Simulation summary

compound; space group; system; functional; result; lab value
AgHg2InSeS3; Cm; -; MACE-MPA-0+D3(BJ) (machine-learned potential); enthalpy of formation -0.3 eV atom⁻¹; -
Pt2CuAl; Pmmm; -; r2SCAN+rVV10; theoretical band gap Eg 0.0 eV; -
VWCuPt; Pmmm; -; BEEF-vdW; softest optical mode frequency at q = 0 (negative if unstable) 111.4 cm^-1; -
HfSn3SSe7; P3m1; -; B3LYP; theoretical band gap Eg 1.6 eV; -
AuPt; P-6m2; -; LAK; atomic volume 22 Å^3/atom; -
MgMoN2; P63/mmc; -; PET-OMAD-S (machine-learned potential); softest optical mode frequency at q = 0 (negative if unstable) 124.5 cm^-1; -
Ba4Zn; I4/mmm; -; PET-OMAD-S (machine-learned potential); enthalpy of formation 0.0 eV atom⁻¹; -
NiAs-type NbS; P63/mmc; +1% uniaxial strain along [1-100]; DFT (PBEsol); atomic volume 15 Å^3/atom; unstrained NbS (P63/mmc): volume = 15.42 Å³/atom (diffraction)
Au3P2; P-4m2; -; r2SCAN meta-GGA; "electronic density of states near the Fermi level (within about 0.2 eV) 0.409 states/eV per atom; directionally averaged bare plasma frequency 6.902 eV; basal-plane Drude plasma energy ħω_p 7.654 eV; ħω_p,c 5.074 eV; ρ × λ (directional average) 9.654 10⁻¹⁶ Ω m²; ρλ perpendicular to the c-axis 7.939 10⁻¹⁶ Ω m²"; -
NbBiO5; P4/n; -; r2SCAN meta-GGA; hole effective mass (harmonic mean over directions) 2.880 mₑ; -
Mo5IrAl2; P-4m2; -; DFT (PBEsol); B0 245 GPa; -
Co4N; Pm-3m; -; vdW-DF-cx; enthalpy of formation 0.0 eV atom⁻¹; -
NaCaLaBr6; P3; -; DFT (PBEsol); low-frequency dielectric constant 11; -
ordered Sn0.125Si0.875C; R3m; -; PET-OMat-S+D3(BJ) (machine-learned potential); B0 201 GPa; -
Zr3Ti6CN2; C2/m; -; r2SCAN+SOC; electronic density of states near the Fermi level (within about 0.4 eV) 0.653 states/eV per atom; -
Sc2NO; C2/m; -; GAM; atomic volume 12 Å^3/atom; -